Benchmark for U3Ni3Sn4 (I-43d)

Volume: calculated: r2SCAN 21.03 Å³/atom | measured: 20.44 Å³/atom (diffraction)
Band gap: calculated: r2SCAN 0.00 eV | measured: 0 eV (a metal, no gap)